Calculated properties

Ba3PbV2O8 (Amm2) by GGA-PBEsol → cell volume per atom 14.2 Å3/atom
SrRh2Al2 (P4/nmm) by r²SCAN → cell volume per atom 19.0 Å3/atom
BaZnSe2 (P4_2/m) by GGA-PBEsol → cell volume per atom 34.1 Å3/atom
BaZn2AsSb (P4/nmm) by LDA → cell volume per atom 22.7 Å3/atom
Ta2W3Mo2 (R-3m) by EAM (force field) → cell volume per atom 16.4 Å3/atom
Ag2AlGaSe4 (Pc) by r²SCAN → cell volume per atom 24.8 Å3/atom
AuInTe4 (P-1) by GGA-PBEsol → cell volume per atom 27.6 Å3/atom
LuScMn4C4 (F222) by HSE → cell volume per atom 10.7 Å3/atom
HfPtGe (P-62m) by GGA-PBEsol → cell volume per atom 16.7 Å3/atom
Co3Pd (P6_3/mmc) by MACE-MPA-0 (machine-learned potential) → cell volume per atom 12.2 Å3/atom
Ba3SrTiCoO8 (Amm2) by GGA-PBEsol → cell volume per atom 14.1 Å3/atom
AuAg4 (I4/mmm) by EAM (force field) → cell volume per atom 17.0 Å3/atom
NbVSb4 (Cm) by MACE-MPA-0 (machine-learned potential) → cell volume per atom 22.0 Å3/atom
CsK3Te2Cl8I4 (P-4m2) by WC → cell volume per atom 34.5 Å3/atom
Hf3Pb (P6_3/mmc) by r²SCAN → cell volume per atom 22.0 Å3/atom
orthorhombic zinc germanium nitride (Pna2_1) by r²SCAN → cell volume per atom 11.4 Å3/atom [expt.: volume = 11.40 Å³/atom (diffraction)]
K2Sb2STeSe2 (P1) by GGA-PBEsol → cell volume per atom 32.7 Å3/atom
AgNO3 (P21212) by HSE → cell volume per atom 14.1 Å3/atom [expt.: AgNO3 (Pbca): volume = 12.97 Å³/atom (diffraction)]
Hf3TiO8 (Immm) by r²SCAN → cell volume per atom 12.0 Å3/atom
BeHgS2 (Pmn21) by GGA-PBEsol → cell volume per atom 18.8 Å3/atom
MgPd5Al4 (P4/mmm) by GGA-PBEsol → cell volume per atom 14.4 Å3/atom
Mg2SiGeO6 (Cm) by GGA-PBEsol → cell volume per atom 10.7 Å3/atom
TiAl5 (C2/m) by EAM (force field) → cell volume per atom 16.6 Å3/atom
Au4Ga3 (Fmm2) by r²SCAN → cell volume per atom 17.4 Å3/atom
PtSn2 (P2_1/c) by PET-OMat-S (machine-learned potential) → cell volume per atom 23.8 Å3/atom [expt.: PtSn2 (Fm-3m): volume = 22.19 Å³/atom (diffraction)]
SrSnO3 (strontium stannate) (R-3c) by rigid-ion Morse (force field) → cell volume per atom 13.4 Å3/atom [expt.: SrSnO3 (Pnma): volume = 13.07 Å³/atom (diffraction)]
Cu2SnS3 (Cm) by r²SCAN → cell volume per atom 20.0 Å3/atom [expt.: Cu2SnS3 (Cc): volume = 20.06 Å³/atom (293 K, diffraction)]
hcp Ba (P63/mmc) by LDA → cell volume per atom 53.1 Å3/atom [expt.: Ba (Im-3m): volume = 63.44 Å³/atom (300 K, diffraction)]
Hf4Zr4MoW3Ir4 (P-43m) by r²SCAN+SOC → cell volume per atom 17.8 Å3/atom
CmCd3O4 (Pm-3m) by GGA-PBEsol → cell volume per atom 14.0 Å3/atom
Ni8Te (I4/mmm) by GGA-PBEsol → cell volume per atom 11.3 Å3/atom
Cd2Si2SbPAs2 (C2) by PET-OMat-S+D3(BJ) (machine-learned potential) → cell volume per atom 24.4 Å3/atom